Computed values

Task: estimate the HSE06@PBE result for the (11-20) surface of CaHfO2F2 (space group R3m) (7.4 Å film).
Answer: calculated minimum direct band gap 5.707 eV

Task: estimate the PBEsol result for the scandium indium nitride Sc4InN5 (space group Immm).
Answer: lowest zone-centre optic mode frequency (negative when imaginary) 119.5 cm^-1

Task: estimate the r2SCAN+D3(BJ) result for a neutral missing Hg atom in HgZnSTe (space group P3m1) (36-atom cell, from the pure elements) (remark: doubtful: it includes the strain energy of another functional's geometry).
Answer: defect formation enthalpy ΔHf 2.2 eV

Q: What does revPBE give for InBi (space group F-43m) (remark: doubtful)?
A: The D(E) averaged from about 0.2 eV below to about 0.2 eV above EF is 0.077 states/eV per atom.

Q: What does PBEsol give for the Ag2GeS3 (010) surface (space group Cmc21) (7.0 Å film)?
A: The calculated bandgap energy is 1.3 eV.
Experimentally, bulk Ag2GeS3 (Cmc21) has a band gap of 1.98 eV (optical absorption edge).

Task: estimate the SevenNet-l3i5 (machine-learned potential) result for the (001) surface of lithium gallate (LiGaO2) (space group I41/amd) (4.3 Å film).
Answer: specific surface energy 1.0 J/m2

Task: estimate the PBEsol result for a thin film exposing the (111) face of Ni3Ga intermetallic (about 8 Å thick, with Si for the outermost Ga).
Answer: magnetization M 0.1 μ_B/atom

Q: What does LDA give for GeSb2Se4 (space group R3m) (remark: doubtful: the gap is so narrow that the bands may be inverted)?
A: The hole conductivity effective mass (directional harmonic mean) is 0.167 m0.

Task: estimate the PBE+D3 result for a sheet of BiSb3Te6 (space group Cm) (1 layer).
Answer: electron band mass 0.10 m0

Task: estimate the PBEsol result for the (110) surface of Fe2CoMn intermetallic (space group P4/mmm) (7.8 Å film).
Answer: D(E) averaged from about 0.2 eV below to about 0.2 eV above EF 1.260 states/eV per atom, DOS spin polarization near EF 5.31 % and largest on-site spin moment 2.516 Bohr magnetons

Task: estimate the PBE+D3(BJ) result for γ-indium sulfide.
Answer: lattice parameter a 3.806 Å, cell length c 8.942 Å, theoretical density 4.824 g cm⁻³, nearest-neighbor distance averaged over all atoms 2.580 Å and average spacing between neighboring layers 8.942 Å
Measurements on In2S3 (P-3m1) find a = 3.8, c = 9.04 Å (γ, high-temperature modification) and a density of 4.75 g/cm³ (γ, layered, stabilised with As).

Task: estimate the HSEsol result for a neutral interstitial H atom in 2H-silver aluminate (32-atom cell) (remark: doubtful).
Answer: total spin magnetic moment of the cell 0.500 Bohr magnetons and largest on-site spin moment 0.081 Bohr magnetons

Q: What does HSEsol give for the praseodymium nickel iodide Pr2Ni2I (space group P63/mmc)?
A: The largest on-site spin moment is 2.177 Bohr magnetons.

Task: estimate the PBEsol result for a two-dimensional (2D) nanosheet of SnZr3Ba4P4Cl4.
Answer: formation enthalpy -1.1 eV/atom

Task: estimate the r2SCAN result for the alpha-cristobalite silica (001) surface (10.6 Å film) (remark: doubtful: it includes the strain energy of another functional's geometry).
Answer: specific surface energy 2.2 J/m2
In the lab, SiO2 (amorphous) shows a mean surface energy of 0.259 J/m² (296 K, surface in air, HF solution calorimetry).

Task: estimate the PBE+rVV10L result for the Mo2AsP (010) surface (space group Pmc21) (19.2 Å film).
Answer: WF 3.6 eV

Task: estimate the optB88-vdW result for the (110) surface of AgNiAl intermetallic (space group I4mm) (4.2 Å film) (remark: doubtful: it includes the strain energy of another functional's geometry).
Answer: specific surface energy 1.4 J/m2

Task: estimate the PBE result for the wurtzite indium antimonide (10-10) surface (16.2 Å film).
Answer: nearest-neighbor distance averaged over all atoms 2.850 Å, distance between the top and bottom atomic planes of the slab 14.15 Å and smallest interatomic separation 2.791 Å

Q: What does LDA give for a neutral missing Mg atom in spinel magnesium orthosilicate (56-atom cell)?
A: The total spin magnetic moment of the cell is 2 Bohr magnetons and the largest on-site spin moment is 0.244 Bohr magnetons.

Task: estimate the PBEsol result for SnMg4SiO8 (space group F-43m).
Answer: theoretical density 4.222 g cm⁻³, nearest-neighbor distance averaged over all atoms 1.876 Å, lattice parameter a 8.365 Å, average nearest-neighbor distance around Si (CN = 4) 1.703 Å and average nearest-neighbor distance around Sn (CN = 4) 1.939 Å

Task: estimate the vdW-DF2 result for CaF2-type nickel disilicide (remark: doubtful: it includes the strain energy of another functional's geometry).
Answer: formation enthalpy 0.0 eV/atom
In the lab, it shows a formation enthalpy of -86.5 kJ/mol (298 K).

Q: What does LDA give for a sheet of Janus SnSSe (space group P3m1) (1 layer) (remark: doubtful)?
A: The E_vac − E_CBM is 5.7 eV.

Q: What does PBE give for a neutral In vacancy (4-fold site) in CuIn5O8 (space group F-43m) (28-atom cell, from the pure elements)?
A: The defect formation enthalpy ΔHf is 5.4 eV.

Task: estimate the PBE result for the indium gallium telluride InGaTe5 (space group I-4).
Answer: formation enthalpy -0.2 eV/atom